Calculated properties

Q: What does GFN1-xTB (tight binding) give for GaP (R-3m) (under biaxial strain of -1.6% in the (10-10) plane)?
A: The E<sub>strain</sub> is 4.939 meV/atom and the mean in-plane stress (negative in compression) is -2.149 GPa.

Q: What does PET-MAD-S 1.6 (machine-learned potential) give for MoTiN<sub>2</sub> (P-3m1)?
A: The ΔE relative to the P-6m2 ordered structure (12% unlike pairs) is -7.987 meV/atom.

Q: What does optB88-vdW give for Ti<sub>3</sub>SiO<sub>8</sub> (C2/m) (in the unit cell of Sn<sub>3</sub>SiO<sub>8</sub>)?
A: The hole effective mass m<sub>h</sub>* harmonically averaged over directions is 2.192 mₑ.

Task: estimate the GLLB-SC result for AlB<sub>2</sub>P<sub>3</sub> (P3m1) (+1% [0001] uniaxial strain).
Answer: electron band mass 0.39 mₑ

Q: What does optB88-vdW give for Bi-IV (under biaxial strain of +1% in the (001) plane)?
A: The N(E) within ~0.2 eV of E<sub>F</sub> is 0.516 states/eV per atom.

Q: What does rev-vdW-DF2 give for β-Na<sub>3</sub>SbS<sub>4</sub> (-2% [111] uniaxial strain) (remark: doubtful: the differences between the cells may be largely numerical noise or rounding)?
A: The volume per atom is 22.9 Å³ per atom.
In the lab, unstrained Na3SbS4 (P-421c) shows a volume of 23.39 Å³/atom (diffraction).

Task: estimate the GGA-PBE result for AuZnAl (F-43m).
Answer: second-order elastic constant C<sub>44</sub> 19.70 GPa, Poisson's ratio from the Hill-averaged bulk and shear moduli 0.424, longitudinal sound velocity v<sub>l</sub> (polycrystalline) 3.619 km/s, transverse elastic wave velocity in the polycrystal 1.317 km/s and elastic Debye temperature θ<sub>D</sub> 167.6 K

Task: estimate the PET-MAD-S 1.6 (machine-learned potential) result for PdIrGe (P63/mmc) (at 4 GPa).
Answer: volume per atom 14.2 Å³ per atom

Task: estimate the GGA-PBEsol result for SnCs<sub>2</sub>Br<sub>3</sub>I<sub>3</sub> (Fmm2) (remark: without LO-TO splitting).
Answer: top zone-centre optical mode 196 1/cm

Task: estimate the GGA-PBEsol result for VMoO5 (I4mm).
Answer: formation energy -2.08 eV per atom

Task: estimate the rVV10 result for CuI<sub>2</sub> (P4<sub>2</sub>/nmc).
Answer: bulk modulus K 23 GPa

Q: What does MACE-MPA-0 (machine-learned potential) give for MnPtNiGe (F-43m)?
A: The frequency of the lowest Γ-point optical mode (negative values denote imaginary frequencies) is 99.81 1/cm.

Q: What does LDA (VWN) give for Bi<sub>2</sub>Te<sub>3</sub> (R-3m)?
A: The calculated bandgap is 0.18 eV.
Experiment gives it a band gap of 0.13 eV (rhombohedral tetradymite, earlier experiments).

Task: estimate the r²SCAN result for Hf3Zr2C2N3 (R3m) (+1.6% biaxial strain in the (0001) plane).
Answer: N(E) within ~0.2 eV of E<sub>F</sub> 0.234 states/eV per atom

Q: What does LDA give for InGa2N3 (Cm) (Cm order with 44% unlike pairs) (remark: doubtful: it includes the strain energy of another functional's geometry)?
A: The ΔE relative to the Cm ordered structure (50% unlike pairs) is 20.73 meV/atom.

Task: estimate the Stillinger-Weber (force field) result for zinc-blende ZnS (F-43m) (under biaxial strain of +2% in the (111) plane).
Answer: frequency of the lowest Γ-point optical mode (negative values denote imaginary frequencies) 460.7 1/cm

Task: estimate the GGA-PBE result for fcc Ir.
Answer: second-order elastic constant C<sub>44</sub> 258.4 GPa, Poisson's ratio from the Hill-averaged bulk and shear moduli 0.238, longitudinal sound velocity v<sub>l</sub> (polycrystalline) 5.413 km/s, transverse elastic wave velocity in the polycrystal 3.173 km/s and elastic Debye temperature θ<sub>D</sub> 430.1 K
As measured, it has a C44 of 268.82 GPa (single crystal, 298 K), a Poisson's ratio of 0.25 (polycrystal, 298 K), a longitudinal speed of sound of 5.444 km/s (298 K, quasi-isotropic), a transverse speed of sound of 3050 m/s, or 3.05 km/s (fcc) and a Debye temperature of 420 K (calorimetric, limit T to 0 K).

Q: What does PW91 give for CaF<sub>2</sub> (Fm-3m) (under biaxial strain of -0.5% in the (001) plane)?
A: The electron band mass is 0.55 mₑ.

Task: estimate the GGA-PBEsol result for Heusler InCo<sub>2</sub>Fe (Fm-3m) (under 6 GPa pressure).
Answer: net magnetization 1.26 μB per atom

Q: What does GGA-PBE give for LiNiO2 (C2/m) (+3% biaxial strain in the (100) plane)?
A: The net magnetization is 0.25 μB per atom.

Q: What does r²SCAN give for AlGa<sub>3</sub>P<sub>3</sub>Sb (Pmm2) (in the unit cell of Ga<sub>3</sub>AlAs<sub>3</sub>Sb)?
A: The electron band mass is 0.09 mₑ.

Q: What does r²SCAN give for TiZrHf<sub>2</sub>O<sub>8</sub> (Cm) (under 8 GPa pressure)?
A: The calculated minimum vertical band gap is 3.657 eV.

Q: What does LAK give for GaInNAs (R3m) (+4.5% shear, axes [0001] and [1-100]) (remark: doubtful: the k-mesh, or the interpolation on it, may be too coarse)?
A: The N(E) within ~0.2 eV of E<sub>F</sub> is 0.068 states/eV per atom.

Q: What does SevenNet-0+D3(BJ) (machine-learned potential) give for TiHfSr<sub>2</sub>O<sub>6</sub> (Fm-3m) (uniaxial [001] strain of -3.6%, laterally clamped)?
A: The E<sub>strain</sub> is 19.52 meV/atom and the uniaxial stress σ (positive in tension) is -14.30 GPa.